Simulation summary

cubic CdHg3S4 in P-43m, #215 | HSE | calculated energy gap 0.80 eV
tetragonal Bi2HfN2S2 in I4/mmm, #139 | MACE-MPA-0 (machine-learned potential) | atomic volume 18.7 Å³/atom
tetragonal Gd4BiSbS4 in P4/mmm, #123 | r²SCAN | atomic volume 28.1 Å³/atom
tetragonal ScRuNiGe2 in I-4m2, #119 | GGA-PBEsol | mass per unit volume 7.481 g/cm³ | mean nearest-neighbor separation 2.496 Å | a-axis length 3.894 Å | c 10.24 Å | average nearest-neighbor distance at the 4-coordinate Ru site 2.367 Å
monoclinic Mg2CdHg2Te5 in C2, #5 | GGA-PBEsol | atomic volume 34.0 Å³/atom
tetragonal FeGeOS in P4/nmm, #129 | rev-vdW-DF2 | E_form -0.62 eV per atom
rhombohedral CsCdAs3O6 in R3, #146 | HSE06@PBE | calculated lowest direct bandgap 3.934 eV
orthorhombic Mg4CuS5 in Immm, #71 | MACE-MPA-0 (machine-learned potential) | lowest zone-center optical phonon frequency (negative if imaginary) 38.51 cm⁻¹
double perovskite Ca2LaNbO6, uniaxial strain ∥ [001]: +1% | GGA-PBEsol | electron effective mass 1.12 m0
6R-tantalum disulfide, uniaxial strain ∥ [1-100]: -0.8% | rev-vdW-DF2 | atomic volume 18.9 Å³/atom; vs expt.: unstrained TaS2 (Fmm2): volume 35.06 Å³/atom (diffraction)
trigonal SrBi2O6 in P-31m, #162, +3% uniaxial deformation along [11-20], cell otherwise fixed | HSE | calculated lowest direct bandgap 2.583 eV | median of the optical transition energies 8.323 eV
monoclinic K2PbCl4 (potassium tetrachloroplumbate(II)) in C2/m, #12, using the Rb2PbCl4 cell parameters | WC | calculated lowest direct bandgap 3.190 eV
monoclinic Sn3SiC in Cm, #8 | SevenNet-l3i5 (machine-learned potential) | bulk modulus B 61 GPa
monoclinic Zr5CrN6 in C2/m, #12 | optB86b-vdW (remark: not the ground state) | density of states N(E) averaged over approximately EF ± 0.4 eV 0.391 states/eV per atom | spin polarization near EF 8.32 % | highest spin moment of any atom 2.373 μ_B
hexagonal La2LuScO6 in P-6m2, #187 | SOGGA | E_form -3.22 eV per atom
monoclinic Hf2RuPdP2 in Cm, #8 | r²SCAN | energy relative to the I-42d ordering 10.25 meV per atom